Calculated properties

HSE run on stannite Cu2CdGeTe4, yttrium dopant on a cadmium site, 1 in 4 finished: computed gap between filled and empty levels = 0.000 eV
r²SCAN run on Mn2CoB2 in Cmmm, Pd substituting for Co, 1 in 6 finished: substitution energy = 0.61 eV
PET-OMat-S (machine-learned potential) run on Mg3Y2Co2 in Cmmm, (100) surface, 7.4 Å film finished: surface energy = 1.07 J/m²
GGA-PBEsol run on chalcopyrite CuBSe2 finished: volume = 16.6 Å³ per atom
rVV10 run on triclinic BaV2F12 in P1 finished: shear modulus (Hill average) = 5.34 GPa, Young's modulus (Hill average) = 14.67 GPa, Poisson's ratio (Hill average) = 0.374
r²SCAN run on tetragonal Zr2NbPt9 in P4/mmm, neutral carbon at an interstitial site, 24-atom cell finished: largest shift of a host atom = 0.179 Å
SevenNet-l3i5 (machine-learned potential) run on NbPt3Al2 in P4/mmm finished: volume = 15.4 Å³ per atom
PET-MAD-S 1.6 (machine-learned potential) run on trigonal Zr6SnBi2 in P31m, neutral vacant zirconium site (11-fold site), 27-atom cell, from the pure elements finished: formation energy = 2.17 eV
SCAN+rVV10 run on hexagonal TaW3S2Se6 in P-6m2, phosphorus dopant on a selenium site (site 1 of 3), 1 in 18 (remark: doubtful: it includes the strain energy of another functional's geometry) finished: substitution energy = 1.39 eV
GGA-PBEsol run on inverse Heusler Fe2CoSi(110) surface, 3.9 Å film finished: magnetic moment = 1.40 μB per atom
LDA run on rhombohedral Ti2NbMoC4(11-20) surface in R-3m, 6.1 Å film (remark: doubtful: it includes the strain energy of another functional's geometry) finished: surface energy = 3.71 J/m²
GGA-PBEsol run on tetragonal Ta3VW2 in P4/mmm finished: density of states within about 0.2 eV of the Fermi level = 1.016 states/eV per atom, shear modulus (Hill average) = 67.78 GPa, Young's modulus (Hill average) = 185.7 GPa, elastic constant C11 = 352.4 GPa, elastic constant C12 = 174.8 GPa, elastic constant C13 = 186.3 GPa
r²SCAN+D3(BJ)-ATM run on Ba3SiO5 in I4/mcm, Bi substituting for Ba (10-fold site), 1 in 12 finished: net spin moment of the cell = 1 μB
PBE0 run on C40 CrSi2 in P6222, neutral vacant chromium site, 27-atom cell finished: computed widest gap near the Fermi level = 0.336 eV, computed gap between filled and empty levels = 0.336 eV; vs measured: undoped CrSi2 (P6222): band gap 0.35 eV
r²SCAN run on B2 PdIn, yttrium dopant on a palladium site, 1 in 16 finished: lattice constant a = 3.306 Å, mean distance from the doped site to its 8 nearest neighbours = 3.035 Å, change in volume per atom = 3.540 %
GGA-PBEsol run on Sn8Ge3Si5 in Pm, Ga substituting for Sn (site 2 of 8), 1 in 16 finished: density of states within about 0.4 eV of the Fermi level = 0.145 states/eV per atom
HSE run on tetragonal Mg5PdIn in P4/mmm finished: density of states within about 0.4 eV of the Fermi level = 0.305 states/eV per atom
HSE run on Sc2Mo2BC2 in P1 finished: volume = 13.3 Å³ per atom
r²SCAN run on Pt3Al in I4/mcm, Mg substituting for Al, 12.5% Mg finished: density of states within about 0.4 eV of the Fermi level = 0.530 states/eV per atom
r²SCAN run on antiperovskite Cr3GaN in Pm-3m, O substituting for N, 1 in 8 finished: density of states within about 0.4 eV of the Fermi level = 0.907 states/eV per atom
PET-OMat-S (machine-learned potential) run on tetragonal La2AsSe in P4/mmm, sulfur dopant on a selenium site, 1 in 8 finished: substitution energy = -0.26 eV
rVV10 run on trigonal ZrTa2Pt2Se10 in P3m1, neutral vacant tantalum site (site 2 of 2), 45-atom cell, from the pure elements finished: formation energy = 2.28 eV
BEEF-vdW run on tetragonal In4AlSb5(100) surface in I-4m2, 4.6 Å film finished: electron affinity = 3.96 eV
HSE run on monoclinic Co3PtCu8Al2 in Pm (remark: doubtful: the cell isn't fully relaxed) finished: volume = 12.8 Å³ per atom
v2-sregTM run on tetragonal Sn2SiGeO8 in I-4m2 finished: computed band gap = 2.25 eV
LDA run on Ac2NOCl in P3m1, I substituting for Cl, 1 in 9 (remark: doubtful: it includes the strain energy of another functional's geometry) finished: substitution energy = 1.36 eV
GGA-PBEsol run on monoclinic Sr2GeS4 in P21/m finished: lattice constant a = 6.660 Å, lattice constant b = 6.608 Å, lattice constant c = 8.155 Å
v2-sregTM run on Pd2AgSe4 in I41/amd finished: density of states within about 0.4 eV of the Fermi level = 0.488 states/eV per atom
AM05 run on orthorhombic La3Co(001) surface in Pnma, 6.5 Å film finished: density of states within about 0.2 eV of the Fermi level = 1.212 states/eV per atom
vdW-DF3-opt2 run on Hf2TiSe2Te4 in C2/m, sheet, 1 layer finished: formation energy = -0.85 eV per atom
PET-MAD-S 1.6 (machine-learned potential) run on orthorhombic Ru3CuAl4 in Pmmm, zinc dopant on an aluminum site (next to 6 Al and 8 Ru), 1 in 16 finished: substitution energy = 1.63 eV
GGA-PBEsol run on hexagonal NbMoSi(10-10) surface in P-62m, 17.9 Å film finished: density of states within about 0.2 eV of the Fermi level = 0.521 states/eV per atom